{"compound": "orthorhombic CuIn", "space_group": "Imma, #74", "method": "MACE-MPA-0 (machine-learned potential)", "ΔEf [eV per atom]": 0.1}
{"compound": "CuInS2", "space_group": "P3m1", "method": "PET-MAD-S 1.6+D3(BJ) (machine-learned potential)", "ΔEf [eV per atom]": -0.6, "measured": "CuInS2 (I-42d): formation enthalpy -222 kJ/mol, or -0.574 eV per atom (give or take 0.034, from 902 to 1,110 K, by Knudsen-cell mass spectrometry)"}
{"compound": "α-PbO", "space_group": "P4/nmm, #129", "method": "DFT-PBE", "remark": "doubtful: it includes the strain energy of another functional's geometry", "ΔEf [eV per atom]": -1.1, "measured": "formation enthalpy -51.5 kcal/mol (litharge, 298 K)"}
{"compound": "wurtzite GaSb", "space_group": "P6_3mc, #186", "method": "DFT-PBEsol", "ΔEf [eV per atom]": -0.1, "measured": "GaSb (F-43m): formation enthalpy -41.8 kJ/mol (298 K)"}
{"compound": "AuSbF4", "space_group": "Cmmm", "method": "PET-MAD-S 1.6+D3(BJ) (machine-learned potential)", "ΔEf [eV per atom]": -1.6}
{"compound": "monoclinic Ta2Nb4O15", "space_group": "Cm, #8", "method": "DFT-r2SCAN", "ΔEf [eV per atom]": -3.0}
{"compound": "tetragonal Pb2CGe", "space_group": "P-4m2, #115", "method": "DFT-r2SCAN", "ΔEf [eV per atom]": 1.0}
{"compound": "rock salt GeS", "method": "DFT-PBEsol", "remark": "doubtful: it includes the strain energy of another functional's geometry", "ΔEf [eV per atom]": -0.3, "measured": "GeS (Pnma): formation enthalpy -69 kJ/mol (298 K)"}
{"compound": "Sc2O2Te", "space_group": "I4/mmm", "method": "DFT-PBEsol", "ΔEf [eV per atom]": -2.8}
{"compound": "cubic Mg2PdAl", "space_group": "F-43m, #216", "method": "DFT-r2SCAN", "ΔEf [eV per atom]": -0.4}
{"compound": "orthorhombic ordered GaP0.75As0.25", "space_group": "Amm2, #38", "method": "DFT (LDA)", "ΔEf [eV per atom]": -0.4}
{"compound": "InGa2AlO6", "space_group": "Cm", "method": "DFT-PBE", "ΔEf [eV per atom]": -1.9}
{"compound": "PbSrHf2O6", "space_group": "Amm2", "method": "DFT (LDA)", "ΔEf [eV per atom]": -3.3}
{"compound": "orthorhombic La3Sn2N3O4", "space_group": "Immm, #71", "method": "RPBE", "ΔEf [eV per atom]": -1.5}
{"compound": "ZnS", "space_group": "P3m1", "method": "DFT-PBE", "ΔEf [eV per atom]": -0.8, "measured": "ZnS (phase not stated): formation enthalpy -205.6 kJ/mol (298 K)"}
{"compound": "rhombohedral TiCd", "space_group": "R-3m, #166", "method": "DFT-PBEsol", "ΔEf [eV per atom]": 0.1}
{"compound": "trigonal Pb3MgNb2O9", "space_group": "P-3m1, #164", "method": "SevenNet-l3i5 (machine-learned potential)", "ΔEf [eV per atom]": -2.0}
{"compound": "tetragonal LaNi2SnSi", "space_group": "I4mm, #107", "method": "RPBE", "remark": "doubtful: it includes the strain energy of another functional's geometry", "ΔEf [eV per atom]": -0.5}
{"compound": "trigonal Zn3SiS", "space_group": "P3m1, #156", "method": "r2SCAN+SOC", "remark": "doubtful: it includes the strain energy of another functional's geometry", "ΔEf [eV per atom]": -0.1}
{"compound": "monoclinic Li6LaYSb4", "space_group": "P2/m, #10", "method": "AM05", "remark": "doubtful: it includes the strain energy of another functional's geometry", "ΔEf [eV per atom]": -0.9}
{"compound": "rhombohedral TaW", "space_group": "R-3m, #166", "method": "MS2", "ΔEf [eV per atom]": 0.4}
{"compound": "rhombohedral ZnGeCl6", "space_group": "R-3, #148", "method": "MACE-MPA-0 (machine-learned potential)", "ΔEf [eV per atom]": -0.9}
{"compound": "orthorhombic Sb3InO4Se2", "space_group": "Amm2, #38", "method": "MACE-MPA-0 (machine-learned potential)", "ΔEf [eV per atom]": -1.0}
{"compound": "cubic RuNi2Ge", "space_group": "Fm-3m, #225", "method": "DFT-PBEsol", "remark": "doubtful: it includes the strain energy of another functional's geometry", "ΔEf [eV per atom]": 0.1}
{"compound": "monoclinic VB3Si", "space_group": "P2_1/c, #14", "method": "DFT-PBE", "ΔEf [eV per atom]": -0.2}
{"compound": "Y3LiAg2Mg3", "space_group": "Amm2", "method": "PET-OMAD-S (machine-learned potential)", "ΔEf [eV per atom]": -0.1}
{"compound": "tetragonal Cr2As", "space_group": "P4/nmm, #129", "method": "DFT-PBEsol", "remark": "doubtful", "ΔEf [eV per atom]": -0.1}
{"compound": "tetragonal In3P2Sb", "space_group": "I-4m2, #119", "method": "MACE-MPA-0 (machine-learned potential)", "ΔEf [eV per atom]": -0.2}
{"compound": "PbZnTe2", "space_group": "P63mc", "method": "DFT-PBE", "ΔEf [eV per atom]": -0.3}
{"compound": "monoclinic TiHf2NbO8", "space_group": "C2/m, #12", "method": "DFT-PBEsol", "remark": "doubtful: it includes the strain energy of another functional's geometry", "ΔEf [eV per atom]": -3.2}
{"compound": "orthorhombic Pb2SnSe3", "space_group": "Cmmm, #65", "method": "optB88-vdW", "remark": "doubtful: it includes the strain energy of another functional's geometry", "ΔEf [eV per atom]": -0.5}
{"compound": "orthorhombic Ba2YZn4O8", "space_group": "Cmmm, #65", "method": "rev-vdW-DF2", "remark": "doubtful: it includes the strain energy of another functional's geometry", "ΔEf [eV per atom]": -2.2}